DFT results

## scheelite-type NaTcO4 (I41/a)
Slack's formula on r²SCAN's elastic constants results
phonon thermal conductivity at T = 300 K (Slack model): 1.27 W/(m K)

## SnAg2Se2S (Cmc2_1)
Slack's formula on r²SCAN+rVV10's elastic constants results
phonon thermal conductivity at T = 300 K (Slack model): 0.3 W/(m K)

## zinc silicate phase III
Slack's formula on r²SCAN's elastic constants results
phonon thermal conductivity at T = 300 K (Slack model): 1.99 W/(m K)

## BaBS3 (P2_1/c)
Slack's formula on r²SCAN's elastic constants results
phonon thermal conductivity at T = 300 K (Slack model): 0.2 W/(m K)

## ordered BiSbTe1.5Se1.5 (R3m)
Slack's formula on r²SCAN+rVV10's elastic constants results
phonon thermal conductivity at T = 300 K (Slack model): 2.2 W/(m K)

## CdBeGe2P4 (I-4)
Slack's formula on r²SCAN+rVV10's elastic constants results
phonon thermal conductivity at T = 300 K (Slack model): 12.7 W/(m K)

## BaMn2O(AsO4)2 (C2)
Slack's formula on r²SCAN+U's elastic constants results
phonon thermal conductivity at T = 300 K (Slack model): 2.1 W/(m K)

## Ga4CdSb4S (R3m)
Slack's formula on r²SCAN+rVV10's elastic constants results
phonon thermal conductivity at T = 300 K (Slack model): 4.3 W/(m K)

## V5CuO12 (C2)
Slack's formula on r²SCAN+U's elastic constants results
phonon thermal conductivity at T = 300 K (Slack model): 2.4 W/(m K)

## BeMgTe2 (I-42d)
Slack's formula on r²SCAN+rVV10's elastic constants results
phonon thermal conductivity at T = 300 K (Slack model): 2.88 W/(m K)

## Mg3CaSiN4 (I4_1/a)
Slack's formula on r²SCAN's elastic constants results
phonon thermal conductivity at T = 300 K (Slack model): 5.1 W/(m K)

## lithium disilicate (Ccc2)
Slack's formula on r²SCAN's elastic constants results
phonon thermal conductivity at T = 300 K (Slack model): 8.8 W/(m K)

## ScB3O6 (C2)
Slack's formula on r²SCAN's elastic constants results
phonon thermal conductivity at T = 300 K (Slack model): 1.1 W/(m K)

## YScO4 (Cm)
Slack's formula on r²SCAN's elastic constants results
phonon thermal conductivity at T = 300 K (Slack model): 13.4 W/(m K)

## YSbO4 (P-1)
Slack's formula on r²SCAN's elastic constants results
phonon thermal conductivity at T = 300 K (Slack model): 3.9 W/(m K)

## CuTmO2 (R-3m)
Slack's formula on r²SCAN's elastic constants results
phonon thermal conductivity at T = 300 K (Slack model): 3.5 W/(m K)

## wurtz-stannite SnCdLi2S4
Slack's formula on r²SCAN+rVV10's elastic constants results
phonon thermal conductivity at T = 300 K (Slack model): 0.9 W/(m K)

## La4O4S3 (Amm2)
Slack's formula on r²SCAN's elastic constants results
phonon thermal conductivity at T = 300 K (Slack model): 3.7 W/(m K)

## AgMn(PO4)2 (P21/c)
Slack's formula on r²SCAN+U's elastic constants results
phonon thermal conductivity at T = 300 K (Slack model): 3.6 W/(m K)

## Ag2ZnSiS4 (Pc)
Slack's formula on r²SCAN+rVV10's elastic constants results
phonon thermal conductivity at T = 300 K (Slack model): 0.693 W/(m K)

## BaSrTa2O7 (Immm)
Slack's formula on r²SCAN's elastic constants results
phonon thermal conductivity at T = 300 K (Slack model): 6.91 W/(m K)

## TiZn2ON2 (Cmc2_1)
Slack's formula on r²SCAN's elastic constants results
phonon thermal conductivity at T = 300 K (Slack model): 3.8 W/(m K)

## Zn2InPN4 (Pmn21)
Slack's formula on r²SCAN's elastic constants results
phonon thermal conductivity at T = 300 K (Slack model): 9.5 W/(m K)

## ScBiCa2O6 (P2_1/c)
Slack's formula on r²SCAN's elastic constants results
phonon thermal conductivity at T = 300 K (Slack model): 8.9 W/(m K)

## Sc4C3 (I-43d)
Slack's formula on r²SCAN+rVV10's elastic constants results
phonon thermal conductivity at T = 300 K (Slack model): 13.7 W/(m K)

## ScNaGe2O6 pyroxene
Slack's formula on r²SCAN's elastic constants results
phonon thermal conductivity at T = 300 K (Slack model): 5.12 W/(m K)

## sodium dimolybdate (Cmce)
Slack's formula on r²SCAN's elastic constants results
phonon thermal conductivity at T = 300 K (Slack model): 1.1 W/(m K)

## Mg2ZnO3 (P-3m1)
Slack's formula on r²SCAN+rVV10's elastic constants results
phonon thermal conductivity at T = 300 K (Slack model): 33.2 W/(m K)

## lithium thiogallate (Pna2_1)
Slack's formula on r²SCAN's elastic constants results
phonon thermal conductivity at T = 300 K (Slack model): 2.5 W/(m K)
measured: thermal conductivity 8.44 W/(m K) (along a, 296.5 K, laser flash)

## CdAg2GeTe2S2 (C2)
Slack's formula on r²SCAN's elastic constants results
phonon thermal conductivity at T = 300 K (Slack model): 0.8 W/(m K)

## Ga4GeSb2Te (I-4)
Slack's formula on r²SCAN's elastic constants results
phonon thermal conductivity at T = 300 K (Slack model): 7.2 W/(m K)

## CaP (P-62m)
Slack's formula on r²SCAN's elastic constants results
phonon thermal conductivity at T = 300 K (Slack model): 8.8 W/(m K)